Calculated properties

* AuCsCl2 [R-3m], non-spin-polarized: r2SCAN+rVV10 calculated direct band gap 3.50 eV
* delafossite silver indium oxide: hybrid DFT (HSE06) calculated direct band gap 2.56 eV; vs experiment: smallest direct gap 3.0 eV (3-layer polytype, powder, diffuse reflectance)
* ZnCuI3 [C222_1]: r2SCAN+rVV10 calculated direct band gap 2.20 eV
* HoLiO2 [R-3m]: hybrid DFT (HSE06) (remark: 4f levels left out) calculated direct band gap 6.66 eV
* W2ScCuO8 [P-1]: hybrid DFT (HSE06) calculated direct band gap 2.26 eV
* NaBS2O8 [P222]: hybrid DFT (HSE06) calculated direct band gap 8.11 eV
* Rb2Cs3Br2Cl3 [I4/mmm]: hybrid DFT (HSE06) calculated direct band gap 6.17 eV
* Pb2(BO3)I [P321]: hybrid DFT (HSE06) calculated direct band gap 4.05 eV
* Mn2O3H3Br [R-3m]: DFT (PBE) calculated direct band gap 1.31 eV
* AuAgNa2S2 [C2/c]: hybrid DFT (HSE06) calculated direct band gap 3.08 eV
* LuAlO3 (lutetium orthoaluminate) [R3c]: hybrid DFT (HSE06) calculated direct band gap 7.01 eV
* BaMg2As2 [I4/mmm]: DFT (r2SCAN) calculated direct band gap 1.44 eV
* Cd2P3I [C2/c]: hybrid DFT (HSE06) calculated direct band gap 2.31 eV; vs experiment: Cd2P3I (Cc): band gap 1.83 eV
* CrF2 [P21/c]: PBE0 calculated direct band gap 4.86 eV, mass per unit volume 3.73 g cm⁻³; vs experiment: density 3.79 g/cm³ (298 K)
* FeNiLiO3 [P3m1]: DFT (r2SCAN) calculated direct band gap 0.31 eV
* Be11SiB2C4 [P-4m2]: hybrid DFT (HSE06) calculated direct band gap 1.13 eV
* Y2Li3As2P [R3m]: hybrid DFT (HSE06) calculated direct band gap 1.37 eV
* Pd2LuNaF8 [I422]: hybrid DFT (HSE06) calculated direct band gap 3.30 eV
* CuAgCs2O2 [Pnnm]: hybrid DFT (HSE06) calculated direct band gap 2.37 eV
* TlCsSe2 [I-4m2]: HSEsol calculated direct band gap 1.19 eV, mass per unit volume 6.24 g cm⁻³
* AgNaTe [P6_3/mmc]: hybrid DFT (HSE06) calculated direct band gap 1.07 eV
* NiFeO(PO4) [C2/c]: PBE+U calculated direct band gap 1.72 eV
* CsAs4O6F [P1]: r2SCAN+rVV10 calculated direct band gap 3.42 eV
* AgCs3Te [P6_3/mmc]: hybrid DFT (HSE06) calculated direct band gap 2.06 eV
* Li7Ag5Se6 [C2]: hybrid DFT (HSE06) calculated direct band gap 1.85 eV
* CdMnO2 [P3m1]: r2SCAN+U calculated direct band gap 0.11 eV
* K3O(N3) [Cmmm]: r2SCANh calculated direct band gap 2.15 eV, mass per unit volume 2.08 g cm⁻³, ΔE vs. competing phases 23 meV atom⁻¹
* Li2CdGeSe4 [P-42m]: HSEsol calculated direct band gap 1.90 eV, mass per unit volume 4.44 g cm⁻³, ΔE vs. competing phases 30 meV atom⁻¹; vs experiment: Li2CdGeSe4 (Pna21): band gap 2.5 eV (powder, diffuse reflectance); Li2CdGeSe4 (orthorhombic): density 4.357 g/cm³ (X-ray density)
* LuHoS3 [R32]: hybrid DFT (HSE06) (remark: 4f levels left out) calculated direct band gap 3.66 eV
* Ni2MgO5 [P-1]: r2SCAN+U calculated direct band gap 1.35 eV
* NaHF5B [Cc]: hybrid DFT (HSE06) calculated direct band gap 10.17 eV
* Fe3Na8S8 [C2]: DFT (r2SCAN) calculated direct band gap 1.28 eV